- SnHfGe2 (R3m), Ge-site As (As(Ge)) (next to 3 Hf and 1 Sn), 7.14% As: DFT-PBEsol (remark: doubtful: the average over energy may be far from the value at the Fermi level itself, and can even change the other way) N(E) within ~0.4 eV of E_F 0.295 states/eV per atom
- TiWAl6 (P4/mmm), Ti-site Sc (Sc(Ti)), 1 in 4: DFT-PBE N(E) within ~0.4 eV of E_F 0.357 states/eV per atom
- Zr3Cu4Si2 (P-62m): DFT-r2SCAN N(E) within ~0.4 eV of E_F 0.356 states/eV per atom
- HfTa3Se8 (Pmmm): DFT-PBE N(E) within ~0.4 eV of E_F 0.479 states/eV per atom
- ordered Zr0.5Ti0.5H (Pmmm): DFT-r2SCAN N(E) within ~0.4 eV of E_F 0.543 states/eV per atom
- Cu2Sb-type MnAlGe (P4/nmm): revTPSS N(E) within ~0.4 eV of E_F 0.426 states/eV per atom, spin polarization around the Fermi energy -8.80 %, max. atomic spin moment m_s 2.022 μB [lab value: ordered moment 1.4 μB (powder, for Mn, neutron diffraction)]
- PtHg2 (P4/mmm), Pt-site Co (Co(Pt)), 1 in 8: DFT-r2SCAN (remark: doubtful) N(E) within ~0.4 eV of E_F 0.336 states/eV per atom
- Ba5Ge3 (P4/ncc), neutral Ge vacancy (V(Ge)) (next to 1 Ge), 32-atom cell: SCAN N(E) within ~0.4 eV of E_F 0.519 states/eV per atom
- ordered Hf0.6Zr0.4C (R-3m), Zr-site Sc (Sc(Zr)), 16.7% Sc: DFT-r2SCAN N(E) within ~0.4 eV of E_F 0.146 states/eV per atom
- fluorite-type ScH2 (Fm-3m), H-site O (O(H)), 6.25% O: DFT-r2SCAN N(E) within ~0.4 eV of E_F 0.247 states/eV per atom
- Ba2FeNbO6 (P4/mmm), neutral O vacancy (next to 2 Nb), 30-atom cell: DFT-PBEsol (remark: not the ground state) N(E) within ~0.4 eV of E_F 0.280 states/eV per atom, spin polarization around the Fermi energy -43.66 %, total spin magnetic moment of the cell 11.46 μB, max. atomic spin moment m_s 3.181 μB
- Li2AuCd (Fm-3m), Hg substituting for Au, 12.5% Hg: WC N(E) within ~0.4 eV of E_F 0.286 states/eV per atom